DFT results

At the DFT-r2SCAN level, Cd$_{4}$Mg$_{2}$SeTe$_{5}$ in Cm shows an average volume per atom of 33.5 Å3/atom.
At the DFT-HSE06 level, CsY$_{2}$TlSe$_{4}$ in P$\bar{6}$m2 shows an average volume per atom of 30.8 Å3/atom.
At the DFT-r2SCAN level, Mg2AgAl in P63/mmc shows an average volume per atom of 19.2 Å3/atom.
At the rev-vdW-DF2 level, Ir$_{3}$Se$_{4}$ in R$\bar{3}$m shows an average volume per atom of 20.1 Å3/atom.
At the DFT (LDA) level, CsCl-type PuTe shows an average volume per atom of 24.9 Å3/atom. When PuTe (Fm-3m) is measured, the volume is 29.09 Å³/atom (diffraction).
At the SevenNet-l3i5 (machine-learned potential) level, Mo2WAl3O12 in C2/m shows an average volume per atom of 10.4 Å3/atom.
According to DFT-r2SCAN, Pt$_{6}$Cu$_{8}$SnPb in P$\bar{1}$ (biaxial ε$_{∥}$ = -0.5%, (001) plane) has an average volume per atom of 14.3 Å3/atom.
According to DFT-r2SCAN, Ir3Co2 in I4/mmm has an average volume per atom of 13.0 Å3/atom.
At the TM level, ZrRuMnAl in F$\bar{4}$3m shows an average volume per atom of 14.9 Å3/atom.
At the DFT-PBEsol level, Cs$_{2}$LuInI$_{6}$ in P4/mmm shows an average volume per atom of 46.6 Å3/atom.
According to PET-OMat-S (machine-learned potential), Ti$_{2}$Te in P6$_{3}$/mmc has an average volume per atom of 20.3 Å3/atom.
According to DFT-r2SCAN, Ni$_{12}$In$_{3}$Sn in P4/mmm has an average volume per atom of 12.6 Å3/atom.